Calculated properties

compound, space group, system, theory, remark, result, lab value
Ga4InAs5, R3m, -, DFT-PBEsol, -, single-crystal elastic constant C44 33.53 GPa; Poisson's ratio νH in the Hill approximation 0.257; Vickers hardness HV from an empirical formula 5.697 GPa; longitudinal sound velocity vl (polycrystalline) 4.632 km/s; aggregate shear-wave velocity VS 2.650 km/s; Debye temperature derived from elastic moduli 305.0 K, -
L12 Pt3Ti, -, "+2% uniaxial strain along [111], other dimensions held", DFT-PBEsol, -, computed bandgap 0.00 eV, -
Ca2BaSiO5, P-42m, -, DFT-HSE06, -, computed bandgap 3.97 eV, -
BaKSb, P63/mmc, -, DFT (LDA), -, computed bandgap 0.00 eV, -
AlY2ScN4, I-4, -, MACE-MPA-0 (machine-learned potential), without LO-TO splitting, highest optical phonon frequency at Γ 591 cm⁻¹, -
tetragonal KN3, -, -1% uniaxial strain along [100], DD-r²SCANH, -, computed bandgap 7.69 eV, -
TiSnS4, P3m1, "-3% biaxial strain in the (0001) plane, other dimensions held", HSE06+D3(BJ), -, computed direct band gap 1.272 eV, -
Pb4MgS4Se, C2/m, -, DFT-PBEsol, -, directionally averaged hole effective mass (harmonic mean) 0.197 m_0; shear modulus (VRH average) 29.70 GPa; VRH Young's modulus 75.24 GPa; Poisson's ratio νH in the Hill approximation 0.267; longitudinal sound velocity vl (polycrystalline) 3.617 km/s; aggregate shear-wave velocity VS 2.040 km/s, -
Ag2BiSbSe4, P2/m, -, rev-vdW-DF2, -, shear modulus (VRH average) 21.25 GPa; VRH Young's modulus 56.94 GPa; Poisson's ratio νH in the Hill approximation 0.339; longitudinal sound velocity vl (polycrystalline) 3.488 km/s; aggregate shear-wave velocity VS 1.720 km/s; Debye temperature derived from elastic moduli 196.8 K, -
CuYOS, P4/nmm, at 5 GPa, DFT-PBEsol, -, frequency of the lowest Γ-point optical mode (negative values denote imaginary frequencies) 74.58 cm⁻¹, -
AgRhTe4, P2/m, -, DFT-r2SCAN, -, DOS within ~0.4 eV of EF 0.335 states/eV per atom, -
YLaRbKS4, P2/m, -, HISS, -, cell volume per atom 28.3 Å³/atom, -
La2B, R-3m, -, DFT-HSE06, -, computed bandgap 0.00 eV, -
ZnCu2GeSe3Te, Cm, on the lattice of Cu2CdGeSe3Te, PET-OMat-S (machine-learned potential), without LO-TO splitting, highest optical phonon frequency at Γ 221 cm⁻¹, -
TiNBr, R-3m, -3% uniaxial strain along [11-20], rVV10, without LO-TO splitting, highest optical phonon frequency at Γ 579 cm⁻¹, -
Ra4SbP3H4, R3m, -, r²SCAN+rVV10, -, directionally averaged hole effective mass (harmonic mean) 0.322 m_0, -
Ga3AsSb2, P3m1, at 4 GPa, optB86b-vdW, -, DOS within ~0.2 eV of EF 0.031 states/eV per atom, -
Zn4TeSeCl4, C2/m, -, rVV10, -, cell volume per atom 23.3 Å³/atom, -
CuTa5, P4/mmm, -, DFT-PBEsol, -, bulk resistivity at room temperature 27.7 micro-ohm cm, -
GaAlMg3O6, R3m, -, BLYP, -, heat of formation -2.65 eV/atom, -
Sn2HfSiO6, R3, -3% biaxial strain in the (0001) plane, sX-LDA, -, cell volume per atom 14.1 Å³/atom, -
CdMg3O4, Cmmm, -, AM05, doubtful, directionally averaged hole effective mass (harmonic mean) 1.030 m_0, -
Nb3CN2, Ima2, -, DFT-PBEsol, -, frequency of the lowest Γ-point optical mode (negative values denote imaginary frequencies) 177.7 cm⁻¹; electron-phonon coupling strength λ 0.317; mean free path le of conduction electrons at room temperature 8.121 nm, -
Nb2TaHfC2, P3m1, on the lattice of TiTaNb2C2, DFT-r2SCAN, -, product of resistivity and electron mean free path along the c direction 16.27 10⁻¹⁶ Ω m², -
In4AlSb5, I-4m2, -, DFT-r2SCAN, -, computed bandgap 0.36 eV, -
In2Cu2SeSTe2, C2, -, r²SCAN+D3(BJ)-ATM, doubtful: the gap is so narrow that the bands may be inverted, directionally averaged hole effective mass (harmonic mean) 0.334 m_0, -
VLi3O4, I-42m, -, GAM, -, static dielectric constant κ 7.2, "VLi3O4 (Pmn21): static permittivity 6.65 (powder, microwave dielectric measurement)"
MgCu2HfTe4, I-42m, -, r²SCAN+rVV10, -, cell volume per atom 29.4 Å³/atom, -
In2Ga2S3Se, Cm, -, EV93, -, average electron effective mass 0.23 m_0, -
CrAu3, Pm-3m, on the lattice of CrIr3, DFT-PBEsol, without LO-TO splitting, highest optical phonon frequency at Γ 291 cm⁻¹, -
InAl3B2As6, P3m1, -, PET-OMat-S (machine-learned potential), -, cell volume per atom 21.1 Å³/atom, -
Pb2Na2S3, C2/m, +1.5% uniaxial strain along [001], PET-OMAD-S (machine-learned potential), -, cell volume per atom 28.5 Å³/atom, -